We ran GGA-PBEsol on TiTaAl6 in C2/m (-2% biaxial strain in the (001) plane) and found that its DOS near E_F (about ±0.2 eV) is 0.317 states/eV per atom, its energy difference ΔE with respect to the unstrained lattice is 10.77 meV atom⁻¹ and its mean in-plane stress σ_∥ (positive = tensile) is -5.628 GPa. When MgZnF4 in Cmmm, No. 65 is calculated with AM05 (remark: doubtful: it includes the strain energy of another functional's geometry), the enthalpy of formation is -2.8 eV atom⁻¹. When niobium disilicide in Fm-3m, No. 225 is calculated with PBE+rVV10L, the energy per atom referenced to the P6422 structure is 941.4 meV atom⁻¹. We ran GGA-PBE on SrTaNO2 in Pmm2 (remark: doubtful: it includes the strain energy of another functional's geometry) and found that its enthalpy of formation is -2.3 eV atom⁻¹. When Ru3PtNi3Ge4 in P3m1, No. 156 ((0001) in-plane biaxial strain of -0.75%) is calculated with GGA-PBEsol, the DOS near E_F (about ±0.4 eV) is 0.711 states/eV per atom, the energy difference ΔE with respect to the unstrained lattice is 1.766 meV atom⁻¹ and the mean in-plane stress σ_∥ (positive = tensile) is -2.571 GPa. We ran GGA-PBE on SrAl6HfO12 in C2, No. 5 ((001) in-plane biaxial strain of +1.5%) and found that its average electron effective mass is 0.62 m_e. When Ir6Pt in R-3m, No. 166 (ε_[0001] = +1%, uniaxial) is calculated with GGA-PBE, the a-axis lattice constant is 2.739 angstrom, the cell length c is 47.56 angstrom, the theoretical density is 21.74 g/cm³, the mean nearest-neighbour distance is 2.728 angstrom, the shortest Pt–neighbor distance in the first coordination shell is 2.739 angstrom and the longest Pt–neighbour distance in the first coordination sphere is 2.823 angstrom. We ran GGA-PBEsol on cubic perovskite rubidium lead triiodide and found that its direction-averaged hole mass m_h (harmonic mean) is 0.107 m_e, its isotropic shear modulus μ (Hill approximation) is 7.00 GPa, its Young's modulus (Voigt–Reuss–Hill average) is 18.51 GPa, its single-crystal elastic constant C11 is 43.55 GPa and its single-crystal elastic constant C12 is 4.24 GPa. When Ca3HfZr2O9 in Cmmm, No. 65 is calculated with GGA-PBEsol, the computed VBM–CBM gap is 3.4 eV. We ran LDA on SnGeO2 in P4/nmm, No. 129 ((001) in-plane biaxial strain of +1.5%) and found that its cell volume per atom is 15 Å³ per atom. We ran vdW-DF-C09 on NiIrCu in I4mm, No. 107 (3 GPa) and found that its cell volume per atom is 12 Å³ per atom. We ran GLLB-SC on TiO2 in Fd-3m (-2.25% biaxial strain in the (110) plane, other dimensions held) (remark: doubtful) and found that its direction-averaged hole mass m_h (harmonic mean) is 1.637 m_e. In experiments on unstrained TiO2 (anatase, I41/amd), the hole mass is 0.8 m_e (298 K). We ran GGA-PBEsol on NiCo2CuAl2 in P-4m2, No. 115 and found that its enthalpy of formation is 0.2 eV atom⁻¹. We ran rev-vdW-DF2 on Ge2VSbTe5 in P3m1, No. 156 and found that its cell volume per atom is 28 Å³ per atom. When platinum in Fm-3m, No. 225 is calculated with PET-MAD-S 1.6 (machine-learned potential), the cell volume per atom is 15 Å³ per atom. In experiments on it, the volume is 15.08 Å³/atom (diffraction). We ran GGA-PBEsol on SiGe5N8 in Pm, No. 6 ((010) biaxial strain, ε_∥ = +1.5%, ε_⊥ = 0) (remark: doubtful) and found that its direction-averaged hole mass m_h (harmonic mean) is 3.765 m_e. We ran PBEsol+SOC on Cd2SSe in P4/mmm, No. 123 (ε_[001] = -0.8%, uniaxial) (remark: without LO-TO splitting) and found that its maximum zone-center phonon frequency (no LO-TO splitting) is 210 cm⁻¹. When Mo6PtAl in Pm-3 is calculated with GGA-PBEsol, the a-axis lattice constant is 4.942 angstrom, the theoretical density is 10.98 g/cm³, the mean nearest-neighbour distance is 2.510 angstrom, the shortest Mo–neighbor distance in the first coordination shell is 2.426 angstrom and the longest Mo–neighbour distance in the first coordination sphere is 3.026 angstrom. We ran r²SCAN on RbZn4As3 in P4/mmm (-1.5% biaxial strain in the (001) plane) (remark: without LO-TO splitting) and found that its maximum zone-center phonon frequency (no LO-TO splitting) is 239 cm⁻¹. When Hf4AlGeC2 in P-6m2, No. 187 is calculated with GGA-PBE, the DOS near E_F (about ±0.2 eV) is 0.350 states/eV per atom. We ran rev-vdW-DF2 on B3 aluminum antimonide and found that its computed VBM–CBM gap is 1.2 eV. In the lab, it shows a band gap of 1.63 eV (300 K, bulk). We ran WC on Cd in Fm-3m (at 8 GPa) and found that its B_0 is 119 GPa. In experiments on Cd (P63/mmc) at ambient pressure, the bulk modulus is 44.8 GPa (isothermal, piston-cylinder compression). When BeCdNCl in P3m1, No. 156 (5 GPa) is calculated with GW (G0W0 from PBEsol), the computed VBM–CBM gap is 1.3 eV. We ran GGA-PBE on a 2D sheet of carbon (uniaxial strain of +1% in the sheet plane, transverse to the shortest primitive vector) (remark: doubtful) and found that its WF is 4.3 eV. When delta-titanium mononitride (ε_[111] = +1.5%, uniaxial) is calculated with rev-vdW-DF2, the cell volume per atom is 10 Å³ per atom. Experiment gives unstrained TiN (Fm-3m) a volume of 9.49 Å³/atom (diffraction). When TaSbO5 in Pm, No. 6 is calculated with GGA-PBE, the cell volume per atom is 14 Å³ per atom. We ran rev-vdW-DF2 on WMoSe2Te2 in P-6m2, No. 187 ((0001) in-plane biaxial strain of -0.5%) and found that its average electron effective mass is 0.45 m_e. When Sn2SSe in Amm2, No. 38 is calculated with rev-vdW-DF2, the cell volume per atom is 25 Å³ per atom. When Ru3Pt in P-6m2, No. 187 ((0001) in-plane biaxial strain of -0.5%) is calculated with GGA-PBEsol, the DOS near E_F (about ±0.2 eV) is 1.039 states/eV per atom, the energy difference ΔE with respect to the unstrained lattice is 1.451 meV atom⁻¹ and the mean in-plane stress σ_∥ (positive = tensile) is -3.196 GPa. We ran SevenNet-l3i5 (machine-learned potential) on Pd2Ni2SiGe3 in Pm, No. 6 and found that its lowest optical phonon frequency at Γ (imaginary shown as negative) is 78.12 cm⁻¹. We ran LDA (VWN) on PtCo3GeS2 in R-3m, No. 166 and found that its net magnetic moment μ is 0.3 μB per atom. When CuCl in F-43m (on the lattice of CuBr) is calculated with PBE+U, the single-crystal elastic constant C44 is 13.37 GPa, the Poisson's ratio from the Hill-averaged bulk and shear moduli is 0.229, the polycrystalline longitudinal sound velocity is 3.008 km/s, the speed of sound (shear waves, polycrystal) is 1.782 km/s and the Debye temperature from elastic constants is 204.1 K. Experiment gives unstrained CuCl (nantokite, F-43m) a C44 of 13.6 GPa. Experiment gives unstrained CuCl (sphalerite, F-43m) a Debye temperature of 240 K (300 K). Experiment gives unstrained CuCl (zincblende, F-43m) a Poisson's ratio of 0.396 (Hill average from single-crystal stiffnesses, ultrasonic pulse), a longitudinal speed of sound of 3.512 km/s (Hill average from single-crystal stiffnesses, ultrasonic pulse) and a transverse speed of sound of 1.456 km/s (Hill average from single-crystal stiffnesses, ultrasonic pulse).